DFT results

According to PBE0, Sc₂Se₃ (Pnma) (+2% biaxial strain in the (100) plane, other dimensions held) has a calculated lowest direct bandgap of 1.837 eV. When unstrained Sc2Se3 (Fddd) is measured, the band gap is 2.13 eV.
At the WC level, Li8PbO6 (R-3) (+0.8% uniaxial strain along [0001]) shows a conduction-band effective mass of 0.62 m_0.
At the DFT-PBE level, RbAgBr2 (P-3m1) shows a volume per atom of 32.5 Å³ per atom.
At the GFN1-xTB (tight binding) level, TiN (-2% biaxial strain in the (110) plane) shows a volume per atom of 9.0 Å³ per atom. When unstrained TiN (Fm-3m) is measured, the volume is 9.51 Å³/atom (diffraction).
At the PBE+U level, Gd₃Pd₄As₂P₂ (Pmmm) shows an E_f of -1.03 eV per atom.
At the PET-OMat-S (machine-learned potential) level, GeScSbTe4 (I-4m2) (remark: without LO-TO splitting) shows an ω_max(Γ) of 221 cm⁻¹.
According to AM05, PdFe2 (Fmmm) has a magnetic moment of 1.92 μ_B/atom.
According to PBE+D3(BJ), NbSnPtS₆ (Cm) has a unit-cell edge length a of 12.61 Å, a b-axis lattice constant of 3.516 Å, a length of lattice vector c of 8.386 Å, a calculated density of 5.566 g/cm3, a mean nearest-neighbour (NN) spacing of 2.430 Å and an angle between the a and c axes of the conventional cell of 105.9 deg.
According to MACE-MPA-0 (machine-learned potential), Mn₂Cu₃ (I4/mmm) (+1% uniaxial strain along [100]) has a volume per atom of 13.1 Å³ per atom.
According to DFT (LDA), ordered Mg₀.₄Zn₀.₆O (I-4m2) (-1.5% uniaxial strain along [001]) has a calculated lowest direct bandgap of 1.317 eV. As measured, Mg0.4Zn0.6O (alloy, wurtzite, P63mc) has an optical gap of 4.35 eV (film, 298 K, direct-gap plot, excitonic edge, barrier layer, optical transmittance).
According to PBE+D3(BJ)-ATM+SOC, Mo has a volume per atom of 15.4 Å³ per atom. When it is measured, the volume is 15.58 Å³/atom (diffraction).
At the MACE-MPA-0 (machine-learned potential) level, Cr₃Nb₃Si₂ (R32) shows a lowest Γ-point phonon frequency excluding acoustic modes (imaginary reported as negative) of 137.2 cm⁻¹.